First-principles data

With Stillinger-Weber (force field), we obtain for CdZnSe2 (P3m1) a volume of 25 Å³/atom. Calculations on Ca4CuO5 (I4/m) with SCAN+rVV10 yield a calculated bandgap of 0.3 eV. Calculations on BaIrPtO6 (P312) with HSE06 yield a maximum site-projected spin moment of 1.467 Bohr magnetons. Calculations on Sn2Se (P6_3/mmc) with r2SCAN yield a calculated bandgap of 0.0 eV. With HSE06+D3(BJ), we obtain for NbS2 (R-3m) a bulk modulus B0 of 59 GPa. Experiment gives NbS2 (phase not stated) a bulk modulus of 57 GPa. Calculations on B8 AlAs with r2SCAN yield a volume of 18 Å³/atom. Measurements on AlAs (F-43m) find a volume of 22.67 Å³/atom (diffraction). With PET-OMat-S (machine-learned potential), we obtain for In4SbAs3Si4S4 (R3m) a ΔHf of 0.0 eV atom⁻¹. Calculations on AlGaP2Te4Se4 (P1) with PBEsol yield a volume of 28 Å³/atom. With HSE06, we obtain for Sc2CoGaGe (C2/m) a volume of 17 Å³/atom. Calculations on Pb2Cd3SeTe4 (Cm) with r2SCAN yield a volume of 37 Å³/atom. With r2SCAN+D3(BJ), we obtain for C5FeO5 (C2/c) (P = 2 GPa) (remark: doubtful) an orientationally averaged effective hole mass (harmonic average) of 5.458 m_e. With EAM (force field), we obtain for Ti7Co (Pm-3) a lowest Γ-point phonon frequency excluding acoustic modes (imaginary reported as negative) of 56.36 1/cm. With vdW-DF-C09, we obtain for HfTiSSe3 (Pm) (+3% shear deformation between [010] and [100]) a density of states within about 0.2 eV of the Fermi energy of 0.126 states/eV per atom. Calculations on NaScSe2 (P6_3/mmc) (lattice fixed to that of NaScS2) with PBEsol yield a GH of 37.12 GPa, a VRH-averaged elastic modulus E of 96.85 GPa, an elastic stiffness coefficient c11 of 134.4 GPa, an elastic stiffness coefficient c12 of 59.36 GPa and an elastic stiffness coefficient c13 of 56.88 GPa. Calculations on BaSnO2Br2 (P4mm) with HSE06 yield a calculated bandgap of 0.6 eV. With MS2, we obtain for Fe3Ge (Fm-3m) a density of states within about 0.2 eV of the Fermi energy of 0.859 states/eV per atom, a Fermi-surface average of vF of 3.178 10⁵ m/s, a degree of spin polarisation around EF of -29.89 % and a maximum site-projected spin moment of 2.412 Bohr magnetons. As measured, Fe3Ge (Pm-3m) has an ordered moment of 2.2 μB (for Fe, magnetization and Mossbauer spectroscopy). With HSE06, we obtain for Pu2Rh2In (P4/mbm) (+1.6% uniaxial strain parallel to [100]) a net magnetization of 2.0 μB per atom. Calculations on Be3ZnTe3S (Imm2) (ordered Cm structure with 42% unlike-atom pairs) with PET-OMAD-S+D3(BJ) (machine-learned potential) yield a volume of 21 Å³/atom. With PBEsol, we obtain for TaTi3C2Ge2 (Pmm2) (+1.6% uniaxial strain parallel to [001]) (remark: doubtful: the average over energy may be far from the value at the Fermi level itself, and can even change the other way) a density of states within about 0.2 eV of the Fermi energy of 0.588 states/eV per atom. Calculations on Co2NiAl5 (R-3m) (P = 1.5 GPa) with r2SCAN yield a net magnetization of 0.5 μB per atom. Calculations on CeAu2Sn2 (I4/mmm) with LDA yield a reflectance at 589 nm of 54.91 %, a real refractive index (589 nm) of 3.070, an optical constant k at λ = 589 nm of 3.267, a real refractive index (193 nm) of 1.072 and an optical constant k at λ = 193 nm of 1.847. With WC, we obtain for CuCdGe2As4 (I-4) (-2.4% (001) biaxial strain) (remark: doubtful: the average over energy may be far from the value at the Fermi level itself, and can even change the other way) a density of states within about 0.2 eV of the Fermi energy of 0.416 states/eV per atom. With AM05, we obtain for beta-BaHfP2O8 (remark: doubtful: it includes the strain energy of another functional's geometry) a ΔHf of -2.9 eV atom⁻¹. With HISS, we obtain for C6H12N2O8 (P-1) (P = 4 GPa) (remark: doubtful) an orientationally averaged effective hole mass (harmonic average) of 3.042 m_e.